DFT results

[r²SCAN] Sn2Ge3Si3 [Cm] (remark: doubtful: the gap is so narrow that the bands may be crossed or inverted): theoretical lowest direct bandgap = 0.111 eV
[r²SCAN] MgZnSi2O6 [Pmc21], on the lattice of MgZnGe2O6: theoretical lowest direct bandgap = 3.548 eV
[HSE06@PBE] SiGeN2O [P21]: theoretical lowest direct bandgap = 5.480 eV
[PBEsol+D3(BJ)] Ga3Se2S [Cm]: theoretical lowest direct bandgap = 0.948 eV
[GGA-PBEsol] LiInF4 [R-3m]: theoretical lowest direct bandgap = 4.015 eV
[GGA-PBE] monoclinic SnGe3Si2N8 [Pm], [100] axis strained uniaxially by -0.75%: theoretical lowest direct bandgap = 2.033 eV
[HSE] K2NiF4-type Sr2HfO4: theoretical lowest direct bandgap = 5.419 eV
[PBE+D3(BJ)] monoclinic LiAg3Cl4 [C2/m], ε_biax = +3% in the (001) plane, all other strains zero: theoretical lowest direct bandgap = 1.441 eV
[HSE] rhombohedral InAlPSb [R3m]: theoretical lowest direct bandgap = 0.690 eV
[MS2] hexagonal Ge3Si3N8 [P-6], (0001) biaxial strain, ε = +0.5%: theoretical lowest direct bandgap = 3.242 eV
[HSEsol] In5Al2PAs6 [Imm2], -1.5% biaxial strain in the (001) plane: theoretical lowest direct bandgap = 1.039 eV
[DFT-LDA] tetragonal Rb2TaNbO6 [P4/mmm], using the K2TaNbO6 cell parameters: theoretical lowest direct bandgap = 2.006 eV
[GGA-PBE] ScBi2InO6 [R-3]: theoretical lowest direct bandgap = 2.902 eV
[GW (G0W0@PBE)] tetragonal Hf3ZrO8 [P-4m2], (001) biaxial strain, ε = +2.4%: theoretical lowest direct bandgap = 5.553 eV
[DFT-LDA] monoclinic ScVAs2Br2 [Pm]: theoretical lowest direct bandgap = 0.608 eV
[HSE03] Ge5Si9 [R3m]: theoretical lowest direct bandgap = 1.425 eV
[DFT-LDA] WS2 [P63/mmc], +2% biaxial strain in the (0001) plane: theoretical lowest direct bandgap = 1.606 eV [expt.: unstrained WS2 (P63/mmc): smallest direct gap = 1.97 eV (spectroscopic ellipsometry)]
[HSE06@PBE] ReNCl4 [I4], +1.6% uniaxial strain along [001]: theoretical lowest direct bandgap = 2.293 eV
[AM05] trigonal Cd2SeTe [P3m1]: theoretical lowest direct bandgap = 0.343 eV
[HSE] WMoSTe3 [P3m1]: theoretical lowest direct bandgap = 0.790 eV
[PBE0] rhombohedral GeHfN2 [R-3m]: theoretical lowest direct bandgap = 2.331 eV
[HSE03] cuprite (dicopper oxide): theoretical lowest direct bandgap = 1.938 eV [expt.: band gap = 2.06 eV (cuprite)]
[HSE06@PBE] SiO2 [P6222]: theoretical lowest direct bandgap = 7.571 eV [expt.: SiO2 (P42/mnm): optical gap = 8.75 eV (single crystal, 290 K, optical absorption threshold)]
[HSE] orthorhombic SrCaPI [Pmm2], 1.5 GPa: theoretical lowest direct bandgap = 1.924 eV